Calculated properties

r²SCAN run on LaNiTeO6 (C2) finished: volume = 13.1 Å³/atom
r²SCAN run on AlSiCN (Pmn21, no. 31) finished: volume = 10.4 Å³/atom
r²SCAN run on BaRuO4 (I41/a, no. 88) finished: volume = 16.7 Å³/atom
PBEsol run on Ti2SbP (P63/mmc) finished: volume = 17.5 Å³/atom
r²SCAN run on Ba3AlP3 (Cmce) finished: volume = 30.7 Å³/atom [measured: volume = 30.23 Å³/atom (200 K, diffraction)]
r²SCAN run on TlPaO3 (Pm-3m) finished: volume = 16.8 Å³/atom
r²SCAN run on YHf3N4 (P63/mmc, no. 194) finished: volume = 12.2 Å³/atom
r²SCAN run on CrThN2 (Pmmn, no. 59) finished: volume = 13.2 Å³/atom
r2SCAN+rVV10 run on sodium aluminate (Pna21, no. 33) finished: volume = 12.2 Å³/atom
r2SCAN+U run on Cu11O2(AsO4)6 (P-1, no. 2) finished: volume = 11.4 Å³/atom
r2SCANh run on Zn4O(AsO4)2 (P21/c, no. 14) finished: volume = 11.9 Å³/atom [measured: volume = 11.92 Å³/atom (diffraction)]
r2SCAN+rVV10 run on Ti2VMo2 (I4/mmm, no. 139) finished: volume = 15.4 Å³/atom